Simulation summary

SevenNet-l3i5 (machine-learned potential) predicts that GeZrO4 (space group Pc) has a bulk modulus of 186 GPa. Experimentally, GeZrO4 (I41/a) has a bulk modulus of 238 GPa (high-pressure angle-dispersive powder X-ray diffraction).

PBE gives TiMn₂Co₄Sb (space group P4/nmm, tetragonal) (2 + 2 superlattice) a density of 8.210 g/cm³, a mean distance to the nearest neighbour of 2.554 Å, a lattice constant a of 4.184 Å, a lattice constant c of 11.91 Å, a mean distance from Ti to its 8 nearest neighbours of 2.540 Å and a mean distance from Sb to its 8 nearest neighbours of 2.596 Å.